## In2TeSe (R3m)
PET-OMat-S+D3(BJ) (machine-learned potential) results
elastic stiffness c44: 9.00 GPa
Hill-averaged Poisson ratio: 0.291

## Ga6P3As2Sb (P3m1, No. 156)
SevenNet-0 (machine-learned potential) results
elastic stiffness c44: 21.70 GPa
Hill-averaged Poisson ratio: 0.320
estimated Vickers hardness (empirical correlation): 3.784 GPa

## Au5CuSn6 (P-3m1)
PET-OMAD-S (machine-learned potential) results
elastic stiffness c44: 28.98 GPa

## WRuO4 (P-42_1m, No. 113)
PET-OMat-S (machine-learned potential) results
elastic stiffness c44: 91.04 GPa

## SnGe7Si4 (P3m1, No. 156)
GFN1-xTB (tight binding) results
elastic stiffness c44: 23.03 GPa
Hill-averaged Poisson ratio: 0.337
estimated Vickers hardness (empirical correlation): 3.963 GPa

## ThGaSi (I-4m2, No. 119)
MACE-MPA-0 (machine-learned potential) results
elastic stiffness c44: 66.88 GPa
Hill-averaged Poisson ratio: 0.267
speed of sound (longitudinal, polycrystalline): 4.665 km/s
polycrystalline transverse sound velocity: 2.630 km/s
Debye temperature Θ_D from the average sound velocity: 314.1 K

## Zn8S5Se3 (P3m1)
MACE-MPA-0 (machine-learned potential) results
elastic stiffness c44: 25.16 GPa

## Na2TaNbS6 (R3, No. 146)
PET-OMat-S (machine-learned potential) results
elastic stiffness c44: 9.97 GPa
frequency of the highest optical mode at Γ in the computed cell: 395.9 cm^-1
Hill-averaged Poisson ratio: 0.327
speed of sound (longitudinal, polycrystalline): 3.843 km/s
polycrystalline transverse sound velocity: 1.949 km/s
Debye temperature Θ_D from the average sound velocity: 227.5 K

## InGaAlP3 (P3m1, No. 156)
PET-OMat-S (machine-learned potential) results
elastic stiffness c44: 35.89 GPa
Hill-averaged Poisson ratio: 0.262
estimated Vickers hardness (empirical correlation): 6.067 GPa
speed of sound (longitudinal, polycrystalline): 5.784 km/s
polycrystalline transverse sound velocity: 3.286 km/s
Debye temperature Θ_D from the average sound velocity: 384.4 K

## InGa2Al2As5 (R3m, No. 160)
PET-MAD-S 1.6 (machine-learned potential) results
elastic stiffness c44: 32.42 GPa

## Sn3PtSe8 (R-3m, No. 166)
PET-OMat-S (machine-learned potential) results
elastic stiffness c44: 19.39 GPa
frequency of the highest optical mode at Γ in the computed cell: 222.9 cm^-1
Hill-averaged Poisson ratio: 0.247
speed of sound (longitudinal, polycrystalline): 3.038 km/s
polycrystalline transverse sound velocity: 1.760 km/s
Debye temperature Θ_D from the average sound velocity: 193.4 K

## VGe2Sb (R3m, No. 160)
PET-MAD-S 1.6 (machine-learned potential) results
elastic stiffness c44: 17.82 GPa
Hill-averaged Poisson ratio: 0.315
speed of sound (longitudinal, polycrystalline): 3.563 km/s
polycrystalline transverse sound velocity: 1.852 km/s
Debye temperature Θ_D from the average sound velocity: 228.2 K

## PtNiAl3 (P3m1, No. 156)
SevenNet-0 (machine-learned potential) results
elastic stiffness c44: 31.43 GPa
Hill-averaged Poisson ratio: 0.373
speed of sound (longitudinal, polycrystalline): 5.047 km/s
polycrystalline transverse sound velocity: 2.273 km/s
Debye temperature Θ_D from the average sound velocity: 308.6 K

## GdYSb2 (R-3m, No. 166)
PET-OMat-S (machine-learned potential) results
elastic stiffness c44: 44.45 GPa
Hill-averaged Poisson ratio: 0.269
speed of sound (longitudinal, polycrystalline): 3.778 km/s
polycrystalline transverse sound velocity: 2.124 km/s
Debye temperature Θ_D from the average sound velocity: 225.4 K

## Au2WS4 (P-42m, No. 111)
MACE-MPA-0+D3(BJ) (machine-learned potential) results
elastic stiffness c44: 13.58 GPa
Hill-averaged Poisson ratio: 0.291

## Ti5NbN6 (P-3m1, No. 164)
GFN1-xTB (tight binding) results
elastic stiffness c44: 107.5 GPa
Hill-averaged Poisson ratio: 0.291

## Pb4SnSe4Te (R3m, No. 160)
PET-OMat-S (machine-learned potential) results
elastic stiffness c44: 29.45 GPa
Hill-averaged Poisson ratio: 0.276
speed of sound (longitudinal, polycrystalline): 2.954 km/s
polycrystalline transverse sound velocity: 1.643 km/s
Debye temperature Θ_D from the average sound velocity: 174.1 K
measured: Pb0.8Sn0.2Se0.8Te0.2 (alloy, Fm-3m): Debye temperature = 189.3 K (from elastic constants, from measured sound speeds)

## GaAl4As3Sb2 (R3m, No. 160)
PET-OMat-S (machine-learned potential) results
elastic stiffness c44: 28.97 GPa
Hill-averaged Poisson ratio: 0.259
estimated Vickers hardness (empirical correlation): 4.862 GPa
speed of sound (longitudinal, polycrystalline): 4.921 km/s
polycrystalline transverse sound velocity: 2.807 km/s
Debye temperature Θ_D from the average sound velocity: 312.5 K

## Ba3Sr3Pb2O2 (P-4m2)
GGA-PBE results
remark: doubtful
elastic stiffness c44: 29.39 GPa
Hill-averaged Poisson ratio: 0.206

## InGa2Sb3 (P3m1, No. 156)
PET-OMat-S (machine-learned potential) results
elastic stiffness c44: 20.07 GPa
Hill-averaged Poisson ratio: 0.266
estimated Vickers hardness (empirical correlation): 3.299 GPa
speed of sound (longitudinal, polycrystalline): 3.591 km/s
polycrystalline transverse sound velocity: 2.027 km/s
Debye temperature Θ_D from the average sound velocity: 210.9 K

## Ag2NiSn (P4/nmm, No. 129)
PET-OMat-S (machine-learned potential) results
elastic stiffness c44: 35.79 GPa

## Ag3As (P63cm)
PET-OMat-S (machine-learned potential) results
elastic stiffness c44: 9.14 GPa

## Zn5SSe2Te2 (R3m, No. 160)
Stillinger-Weber (force field) results
elastic stiffness c44: 28.39 GPa

## Al2NP (P3m1, No. 156)
GGA-PBE results
remark: doubtful
elastic stiffness c44: 51.99 GPa
Hill-averaged Poisson ratio: 0.283
estimated Vickers hardness (empirical correlation): 8.522 GPa
speed of sound (longitudinal, polycrystalline): 8.321 km/s
polycrystalline transverse sound velocity: 4.577 km/s
Debye temperature Θ_D from the average sound velocity: 612.5 K